Simulation summary

1. In₁₀Sn₆S₂₁ (P1): DFT-HSE06 calculated E_g (direct) 1.34 eV, calculated electronic band gap E_g with SOC included 1.31 eV
2. LiNdTi₂O₆ (Pmc2₁): DFT-r2SCAN (remark: 4f levels left out) calculated E_g (direct) 3.59 eV
3. MgCd₃S₄ (P4̄m2): DFT-r2SCAN calculated E_g (direct) 2.00 eV
4. K₂AlF₅ (potassium pentafluoroaluminate) (P4/mmm): DFT-HSE06 calculated E_g (direct) 8.70 eV
5. realgar (tetraarsenic tetrasulfide) (P2₁/c): r2SCAN+rVV10 calculated E_g (direct) 2.14 eV
6. SrZrO3 (Cmcm): DFT-HSE06 calculated E_g (direct) 5.12 eV, calculated electronic band gap E_g with SOC included 5.11 eV, D_calc 5.45 g/cc, formation energy with respect to competing phases 7 meV atom⁻¹ [observed: SrZrO3 (Pnma): density = 5.45 g/cm³]
7. ScIn3S6 (R3): DFT-HSE06 calculated E_g (direct) 2.51 eV, calculated electronic band gap E_g with SOC included 2.37 eV
8. B1 magnesium selenide: DFT-HSE06 calculated E_g (direct) 3.52 eV, calculated electronic band gap E_g with SOC included 2.51 eV [observed: MgSe (zinc blende, F-43m): band gap = 4.05 eV (300 K); MgSe (zincblende, F-43m): band gap = 4.0 eV]
9. Tl₂GeS₃ (P1̄): DFT-HSE06 calculated E_g (direct) 2.65 eV, calculated electronic band gap E_g with SOC included 2.32 eV [observed: band gap = 2.3 eV]
10. TlGeF₃ (P1): DFT-HSE06 calculated E_g (direct) 4.31 eV
11. LaVO4 (P21/c): DFT-HSE06 calculated E_g (direct) 5.25 eV, calculated electronic band gap E_g with SOC included 5.15 eV [observed: band gap = 3.5 eV (monoclinic monazite, powder)]
12. Cu₂MgSnTe₄ (I4̄2m): r2SCANh calculated E_g (direct) 0.95 eV, D_calc 5.42 g/cc, formation energy with respect to competing phases 9 meV atom⁻¹